Calculated properties

| Formula | Symmetry | Case | Theory | Remark | Average volume per atom [Å^3/atom] | measured |
|---|---|---|---|---|---|---|
| Ir4Hg3Si | I4/mmm | - | MS1 | - | 16 | - |
| Rb$_3$SbSeTe$_3$ | R3m | - | PET-OMat-S (machine-learned potential) | - | 44 | - |
| 15R-SiC | - | uniaxial [1$\bar{1}$00] strain of -0.8% | PET-OMAD-S (machine-learned potential) | - | 10 | unstrained SiC (P3m1): volume = 10.34 Å³/atom (diffraction) |
| BiVLuO | Pmma | - | r2SCAN | - | 21 | - |
| PdNi$_3$La$_4$O$_{10}$ | P$\bar{1}$ | - | r2SCAN | - | 13 | - |
| ZrPd8 | I4/mmm | - | EAM (force field) | - | 16 | - |
| TaRhNi4 | F-43m | -1% biaxial strain in the (111) plane | HSE06 | - | 12 | - |
| Al$_2$Ga$_2$B$_3$P$_7$ | R3m | - | r2SCAN | - | 17 | - |
| Nb$_3$Ti$_3$Ge$_4$ | Amm2 | -1% (001) biaxial strain | SevenNet-l3i5 (machine-learned potential) | - | 17 | - |
| InTlCl$_6$ | C2 | -3.6% (001) biaxial strain | HSE06+D3 | - | 27 | - |
| Cu$_4$AuY | F$\bar{4}$3m | - | MACE-MPA-0 (machine-learned potential) | - | 15 | - |
| Hg$_3$ZnMg$_2$Sr$_2$Si$_4$ | P1 | - | r2SCAN | doubtful | 22 | - |